First-principles data

Q: What does r2SCAN give for In2 N1 Ti6 (space group P-3m1, No. 164)?
A: The formation energy is -0.7 eV per atom.

Q: What does r2SCAN give for Al5 Fe1 Hf1 (space group P4/mmm, No. 123) (at 5 GPa)?
A: The lattice constant a is 4.028 Å, the lattice constant c is 6.576 Å, the density is 5.747 g/cm³, the mean distance to the nearest neighbour is 2.514 Å, the shortest distance from Fe to its first shell of neighbours is 2.380 Å and the longest distance from Fe to its first shell of neighbours is 2.380 Å.

Task: estimate the DD-r2SCANH result for Cs2NaScCl6 double perovskite (space group Fm-3m, No. 225) (+1% biaxial strain in the (001) plane).
Answer: calculated smallest direct gap 7.707 eV

Task: estimate the PBEsol result for Mn5 Pt6 Ru1 (space group C2/m, No. 12) (remark: not the ground state).
Answer: calculated band gap 0.0 eV

Q: What does HSE06 give for Cr2 Pd1 Te6 (space group P-31m, No. 162)?
A: The calculated band gap is 0.0 eV.

Task: estimate the PET-OMAD-S+D3(BJ) (machine-learned potential) result for Ag2 Ge1 Hg1 S4 (space group I-42m, No. 121).
Answer: shear modulus (Hill average) 14.16 GPa, Young's modulus (Hill average) 39.75 GPa, elastic constant C11 78.32 GPa, elastic constant C12 63.05 GPa, elastic constant C13 62.60 GPa and elastic constant C33 84.76 GPa

Q: What does LDA give for F10 Ga2 Ge1 Pb1 (space group C2, No. 5) (remark: doubtful)?
A: The hole mass (harmonic mean over directions) is 4.983 m_e.

Task: estimate the r2SCAN result for Al4 Ga3 N1 P6 (space group R3m, No. 160).
Answer: formation energy -0.5 eV per atom

Q: What does PBEsol give for NaAuS (space group P63/mmc)?
A: The lowest optical phonon at the zone centre (negative if imaginary) is 33.04 cm⁻¹.

Task: estimate the PET-MAD-S 1.6 (machine-learned potential) result for Cd2 S1 Sn1 Te2 (space group Imm2, No. 44) (remark: without LO-TO splitting).
Answer: highest zone-center phonon frequency 177 cm⁻¹

Task: estimate the r2SCAN+D4 result for C9H3Cl2NO2S (space group C2/c) (at 3 GPa) (remark: doubtful).
Answer: hole mass (harmonic mean over directions) 3.825 m_e

Task: estimate the PBE0 result for LaTaN2O (space group Fmmm) (-1.5% biaxial strain in the (001) plane).
Answer: calculated smallest direct gap 2.357 eV
As measured, unstrained LaTaN2O (alloy, Imma) has a band gap of 2.0 eV (optical measurement).